BaAg2SnSe4(001) surface (space group I222), 4.3 Å thick film
functional: HSE06@PBE
electron affinity: 3.79 eV

sodium aurate(100) surface (space group C2/m), 8.9 Å thick film
functional: DFT (LDA)
VBM depth below vacuum: 5.84 eV

Ni6CuIn5 (space group Pmm2)
functional: MACE-MPA-0 (machine-learned potential)
formation enthalpy: -0.12 eV per atom

Cr4Fe3RuN2 (space group I4/mmm)
functional: MACE-MPA-0 (machine-learned potential)
volume: 10.5 A^3/atom

TiRuO4 (space group I41md), (110) surface, 9.3 Å film
functional: DFT-PBEsol
surface energy: 1.34 J/m2

Mg6GaSb (space group Pmm2), point defect Mg(Sb)^{0}, cell size N_atoms = 32
functional: DFT-r2SCAN
density of states N(E) averaged over approximately EF ± 0.4 eV: 0.419 states/eV per atom

lithium antimonate (space group R-3)
functional: SevenNet-l3i5 (machine-learned potential)
volume: 11.8 A^3/atom
experiment: LiSbO3 (Pnna): volume 10.78 Å³/atom (diffraction)

BaCuRuAs2(100) surface (space group I-4m2), 6.2 Å thick film
functional: DFT-PBE
density of states N(E) averaged over approximately EF ± 0.2 eV: 0.429 states/eV per atom

HfTi2TaSi8 (space group Pm), point defect Ti(Si)^{0} (site 6 of 8), relative to the pure elements, supercell of 24 atoms
functional: SevenNet-l3i5 (machine-learned potential)
energy of formation: 0.58 eV

W4SeTe7 (space group Pm), Cr substituting for W (site 3 of 4), 12.5% Cr
functional: r2SCAN+rVV10
remark: doubtful
theoretical width of the largest electronic gap close to EF: 0.593 eV
theoretical occupied-unoccupied gap: 0.593 eV

alpha-quartz silica(0001) surface (space group P3_221), 7.3 Å thick film
functional: PBEsol+D3
VBM depth below vacuum: 8.56 eV
experiment: SiO2 (amorphous): ionisation energy 9.4 eV

VNbO4 (space group Imm2), (100) surface, 6.0 Å film
functional: optB88-vdW
net spin moment: 0.33 μB/atom

VSiC2(11-20) surface (space group R3m), 9.3 Å thick film
functional: DFT-PBE
remark: doubtful: it includes the strain energy of another functional's geometry
surface energy: 2.09 J/m2

TiMoN2 (space group P3m1), neutral N vacancy (site 2 of 4), 32-atom cell
functional: DFT-PBE
density of states N(E) averaged over approximately EF ± 0.4 eV: 0.517 states/eV per atom
spin polarization near the Fermi level: -2.97 %
maximum local spin moment: 0.413 μ_B

shandite-type Co3Pb2S2, point defect Al(Pb) (8-fold site), Al doping level: 25%
functional: DFT-PBEsol
density of states N(E) averaged over approximately EF ± 0.4 eV: 0.603 states/eV per atom
spin polarization near the Fermi level: 3.76 %
total magnetic moment per cell: 0.800 μ_B
maximum local spin moment: 0.193 μ_B

CaEu(11-20) surface (space group P-6m2), 9.7 Å thick film
functional: MACE-MPA-0 (machine-learned potential)
surface energy: 0.43 J/m2

6R-lead(II) iodide (space group R-3m), 2D slab, number of layers: 3
functional: r2SCAN+rVV10
remark: doubtful: the result may have an error that comes from the set-up or the analysis
average electron effective mass: 0.29 mₑ

ZrTiSi4 (space group Amm2), (010) surface, 7.2 Å film
functional: DFT-r2SCAN
density of states N(E) averaged over approximately EF ± 0.2 eV: 0.649 states/eV per atom

In5AlN6 (space group P3m1), neutral In vacancy (site 2 of 5), 36-atom cell
functional: DFT-PBE
theoretical occupied-unoccupied gap: 0.000 eV

KNaPdH4 (space group I-4m2)
functional: DFT-PBEsol
⟨ε∞⟩: 3.234
orientationally averaged refractive index in the long-wavelength limit: 1.798
extraordinary minus ordinary refractive index: -0.050

MgCdZnO3(100) surface (space group Imm2), 8.3 Å thick film
functional: DFT (LDA)
theoretical minimum direct band gap: 0.980 eV

ordered Mg0.2Cd0.8S0.2Se0.8(100) surface (space group Imm2), 6.4 Å thick film
functional: DFT-PBEsol
theoretical minimum direct band gap: 1.497 eV

PdPtCd4MgZn (space group Fmm2)
functional: DFT-PBEsol
remark: doubtful: it includes the strain energy of another functional's geometry
mixing enthalpy with respect to Pmm2 PdPtCd4Zn2 and Pmm2 PdPtCd4Mg2: -3.808 meV/atom

Mo (space group Im-3m), (001) surface, 7.9 Å film
functional: PET-OMAD-S (machine-learned potential)
surface energy: 3.61 J/m2
experiment: Mo (bcc, Im-3m): mean surface energy 2.2 J/m²

NbCu2 (space group Fd-3m), point defect Vac(Cu)^{0}, in the copper-rich limit, using a cell of 24 atoms
functional: PET-MAD-S 1.6 (machine-learned potential)
energy of formation: 2.15 eV

Cu3Al2(001) surface (space group C2/m), 5.2 Å thick film
functional: DFT (LDA)
E_vac − EF: 4.78 eV

KO3Br(11-20) surface (space group R3m), 15.1 Å thick film
functional: DFT-PBEsol
electron affinity: 2.37 eV

zinc sulphide (space group Cm), point defect S(i)^{0}, in the zinc-rich limit, using a cell of 30 atoms
functional: PET-OMAD-S (machine-learned potential)
energy of formation: 3.92 eV

ZrSeTe (space group P3m1), 2D slab, thickness 1 layer
functional: vdW-DF-C09
formation enthalpy: -1.05 eV per atom

LaSi2NbO8(100) surface (space group I-4m2), 10.3 Å thick film
functional: DFT-PBEsol
surface energy: 0.45 J/m2

CdI2-type magnesium bromide (space group P-3m1), 2D slab, thickness 1 layer
functional: PBE+D3(BJ)
cleavage energy: 0.20 J/m2

MnRh2Pd2In (space group Pm)
functional: MACE-MPA-0 (machine-learned potential)
Hill-averaged shear modulus GH: 58.35 GPa
Young's modulus (Voigt–Reuss–Hill average): 154.2 GPa